crystal; symmetry; system; method; remark; result; expt.
Sr2CuO2Br; R-3m; -; r2SCAN meta-GGA; -; ΔH_f -2.33 eV atom⁻¹; -
hexagonal HfNi6Al; P-6m2; on the lattice of HfNi6Sn; HSE12; -; average DOS within approximately ±0.2 eV of the Fermi level 0.201 states/eV per atom; -
Hf3NbAl2C2; P3m1; -; HSE06 hybrid DFT; -; average DOS within approximately ±0.2 eV of the Fermi level 0.220 states/eV per atom; -
CoSi; Immm; +3.38% shear strain between [010] and [001]; r2SCAN meta-GGA; without LO-TO splitting; highest Γ-point phonon frequency 535 cm^-1; unstrained CoSi (P213): highest zone-centre phonon = 420 cm⁻¹ (single crystal, infrared reflectivity)
monoclinic LuYO3; P21/m; -; DD-RSH-CAM+SOC; -; calculated band gap 5.25 eV; -
tetragonal Cu3AgCl4; I-42m; +1.6% biaxial strain in the (001) plane, other dimensions held; GFN1-xTB (tight binding); -; lowest zone-center optical phonon frequency (negative if imaginary) 61.88 cm^-1; -
orthorhombic Pd4Ni; Immm; -; r2SCAN meta-GGA; -; V/N 14.3 Å³ per atom; -
tetragonal Ga3AsBi2; I-4m2; -; r2SCAN meta-GGA; "metallic, and in good metals electrons carry most of the heat; the lattice part leaves out scattering by electrons, so may be too high"; "lowest zone-center optical phonon frequency (negative if imaginary) 36.30 cm^-1; mean phonon thermal conductivity κ_ph at a temperature of 300 K 9.486 W/m-K; κ_L (⊥ c, 300 K) 10.45 W/m-K; lattice thermal conductivity in the c direction at 300 K 7.561 W/m-K; κ_l,avg (300 K, no isotope scattering) 9.566 W/m-K"; -